Computed values

Crystal  Space group  System  Method  Remark  Calculated smallest valence-to-conduction band gap at the same k-point [eV]  observed
4H-silicon carbide  -  +1.6% uniaxial strain along [1-100]  GW (G0W0 from PBE)  -  4.209  unstrained SiC (3C, F-43m): smallest direct gap 6.0 eV (298 K)
ordered Hf0.25Zr0.5Ti0.25O2  P2  at 6 GPa  DFT-PBE  -  2.976  -
ordered Cd0.25Mg0.75O  P3m1  -  DFT-PBE  -  1.212  -
zinc blende ZnS  -  -1% uniaxial strain along [110]  HSE06@PBE  -  3.131  ZnS (sphalerite, F-43m): band gap 3.8 eV (p-type)
2H-tungsten diselenide  -  -  GW (G0W0 from PBE)  doubtful  2.104  smallest direct gap 1.62 eV (spectroscopic ellipsometry)
BaPbHf2O6  Amm2  -  DFT-PBE  -  3.652  -
RbAu3S2  C2/m  -  HSE06@PBE  -  2.285  -
Pb2TiZrO6  P4/mmm  -  DFT-HSE06  -  3.562  -
cubic potassium antimonide  -  at 3 GPa  GW (G0W0 from LDA)  -  2.635  K3Sb (cubic, Fm-3m): band gap 1.4 eV (p-type)
boron nitride  P-6m2  +2% biaxial strain in the (0001) plane  GW (G0W0 from PBE)  -  5.903  BN (hexagonal (h-BN), P63/mmc): smallest direct gap 6.45 eV (film, doped, 300 K, photocurrent excitation spectroscopy)
indium(III) oxide  P3121  -  PBE0@PBE  -  2.150  In2O3 (cubic, Ia-3): band gap 2.8 eV (direct)
GeSi5C5Sn  R3  -  DFT-PBE  -  2.187  -
ordered Cs0.5Rb0.5Cl  R-3m  -  HSE06@PBE  -  6.089  -
K2ScBO4  F-43m  -  DFT-r2SCAN  -  3.630  -
Mg2GaVP4  I-4  +2% biaxial strain in the (100) plane, other dimensions held  DFT-HSE06  -  1.210  -
BaNCSCl  P21/m  -1.5% uniaxial strain along [010]  HSE06@PBE  -  5.314  -
GeSi5C6  P3m1  -  GFN1-xTB (tight binding)  -  3.100  -
CdBe3Te4  Cm  -  PBE+D3(BJ)  -  2.118  -
ordered ZnS0.625Se0.375  P3m1  +1% biaxial strain in the (0001) plane  DFT-PBEsol  -  1.372  -
TeO3  R-3c  -  PBEsol+SOC  -  1.155  -
CaSnO2  R3m  on the lattice of BaSnO2  PBE0@PBE  -  3.618  -
K3Au3Sb2  R-3m  -1.5% uniaxial strain along [0001]  HSE06@PBE  -  1.515  -
HfGeW2O10  Pmm2  -  DFT-PBEsol  doubtful: the gap is so narrow that the bands may be crossed or inverted  0.247  -
ordered MoSe1.5Te0.5  P3m1  +1.5% uniaxial strain along [0001], other dimensions held  PBE+D3(BJ)  -  1.125  MoSe1.5Te0.5 (alloy, P63/mmc): optical gap 1.42 eV (1 layer, photoluminescence peak)
titanium(IV) sulfide  -  2D slab, on the lattice of SnS2  DFT-PBEsol  -  0.615  -
potassium magnesium trifluoride fluoroperovskite  -  +0.5% biaxial strain in the (110) plane  HSE06@PBE  -  9.407  -
MgLa4P4O  P-43m  on the lattice of MgY4P4O  HSE03  -  0.176  -
LuAgS2  I41/amd  +1.6% biaxial strain in the (100) plane, other dimensions held  optB88-vdW  -  2.444  -
stannous oxide  -  2D slab, +3% uniaxial strain along a shortest lattice vector, other dimensions held  HSE06@PBE  -  4.018  -
B6N5P  P-6m2  -  HSE06@PBE  -  0.581  -
gallium(II) sulfide  -  2D slab, on the lattice of GaSe  DFT-PBEsol  -  1.692  -
GaAlAsSb  Cm  -  HSE06@PBE  -  0.908  -